DFT results

orthorhombic SiSe2 (Ibam), -0.5% biaxial strain in the (100) plane by r2SCAN+D3(BJ) => lattice constant a 5.962 Å, lattice constant b 9.623 Å, lattice constant c 5.810 Å, density 3.707 g/cm³, mean distance to the nearest neighbour 2.279 Å, shortest distance from Si to its first shell of neighbours 2.279 Å [expt.: SiSe2 (Ibam): a = 5.76, b = 6.03, c = 9.76 Å (diffraction, on the paper's own axes); unstrained SiSe2 (Ibam): density = 3.65 g/cm³]
Li2Mg2CO (R3m) by DFT (PBEsol) => lattice constant a 3.669 Å, lattice constant c 17.44 Å, density 2.217 g/cm³, mean distance to the nearest neighbour 2.150 Å, shortest distance from C to its first shell of neighbours 2.054 Å, longest distance from C to its first shell of neighbours 2.201 Å
HfZr3O8 (Pmm2), +3% biaxial strain in the (010) plane by DFT (PBE) => lattice constant a 3.726 Å, lattice constant b 7.065 Å, lattice constant c 5.436 Å, density 6.732 g/cm³, mean distance to the nearest neighbour 2.060 Å, shortest distance from O to its first shell of neighbours 2.041 Å
Cd2HgZnSe4 (P3m1) by DFT (r2SCAN) => lattice constant a 4.253 Å, lattice constant c 14.05 Å, density 6.086 g/cm³, mean distance to the nearest neighbour 2.586 Å
β-CuCNS (P63mc) by DFT (PBEsol) => lattice constant a 3.762 Å, lattice constant c 10.86 Å, density 3.033 g/cm³, mean distance to the nearest neighbour 1.468 Å [expt.: a = 3.856, c = 10.97 Å (β, 2H, single crystal, X-ray diffraction); CuCNS (phase not stated): density = 2.84 g/cm³]
SrV3O7 (Pmmn) by PBE+U => lattice constant a 5.379 Å, lattice constant b 10.60 Å, lattice constant c 5.655 Å [expt.: a = 5.296, b = 10.532, c = 5.306 Å (262 K, diffraction, on the paper's own axes)]
Ta3NbC4 (Fmmm) by DFT (PBEsol) => lattice constant a 6.274 Å, lattice constant b 6.279 Å, lattice constant c 8.900 Å, density 12.95 g/cm³, mean distance to the nearest neighbour 2.216 Å
Bi3SbTe6 (Cm), (100)-plane biaxial strain: -1% by PBE+D3(BJ) => lattice constant a 20.49 Å, lattice constant b 4.313 Å, lattice constant c 7.478 Å, density 7.667 g/cm³, mean distance to the nearest neighbour 3.061 Å, shortest distance from Bi to its first shell of neighbours 3.046 Å
Cd6S5Te (P3m1), (0001)-plane biaxial strain: -1.5% by DFT (PBEsol) => lattice constant a 4.131 Å, lattice constant c 20.94 Å, density 5.165 g/cm³, mean distance to the nearest neighbour 2.536 Å, shortest distance from Cd to its first shell of neighbours 2.491 Å, longest distance from Cd to its first shell of neighbours 2.803 Å
K2CdHgCl6 (P4/mmm) by DFT (PBEsol) => lattice constant a 5.191 Å, lattice constant c 10.42 Å, density 3.571 g/cm³, mean distance to the nearest neighbour 2.794 Å, shortest distance from Hg to its first shell of neighbours 2.595 Å, longest distance from Hg to its first shell of neighbours 2.646 Å
TiSi2O6 (C222), -2.4% uniaxial strain along [010] by DFT (PBE) => lattice constant a 5.194 Å, lattice constant b 9.267 Å, lattice constant c 5.930 Å, density 2.327 g/cm³, mean distance to the nearest neighbour 1.648 Å, shortest distance from Ti to its first shell of neighbours 1.810 Å
Mg2Cd6S3Se5 (Cm), +1% biaxial strain in the (001) plane by DFT (r2SCAN) => lattice constant a 28.80 Å, lattice constant b 4.288 Å, lattice constant c 7.285 Å, density 4.649 g/cm³, mean distance to the nearest neighbour 2.562 Å, shortest distance from S to its first shell of neighbours 2.449 Å